Simulation summary

We ran r²SCAN on V₂IrC in R3m, no. 160 and found that its room-temperature resistivity is 20.4 micro-ohm cm. When Ga2Al3N5 in R3m (-1.2% biaxial strain in the (0001) plane) is calculated with HSE06, the computed smallest direct gap is 4.286 eV. When Al0.6Ga0.4N (alloy, wurtzite, P63mc) is measured, the band gap is 4.72 eV (film, 295 K, optical transmission). When Ti2RhPtPb2 in P-6m2 is calculated with r²SCAN, the lowest q = 0 optical phonon frequency ν_opt (minus sign if imaginary) is 59.32 1/cm. We ran r²SCAN on HgSnS in Pmn2₁, no. 31 and found that its lowest q = 0 optical phonon frequency ν_opt (minus sign if imaginary) is 14.35 1/cm, its one-third of the trace of the high-frequency dielectric tensor is 10.17 and its zero-frequency electronic refractive index (directional average) is 3.189. When TaRu2In in Fm-3m is calculated with PBEsol, the bulk modulus is 245 GPa. We ran HSE06+D3(BJ) on Nb₃VO₁₀ in Pm, no. 6 and found that its computed electronic band gap is 3.29 eV. When RhIn₂ in Fm3̄m, no. 225 is calculated with HISS, the bulk modulus is 112 GPa. We ran r²SCAN on La₃GaC in Pm3̄m, no. 221 and found that its near-Fermi-level density of states (DOS, window half-width ≈ 0.2 eV) is 0.618 states/eV per atom, its G_Hill is 38.24 GPa, its E_VRH is 94.26 GPa, its C11 is 116.5 GPa, its C12 is 29.78 GPa and its C44 is 35.17 GPa.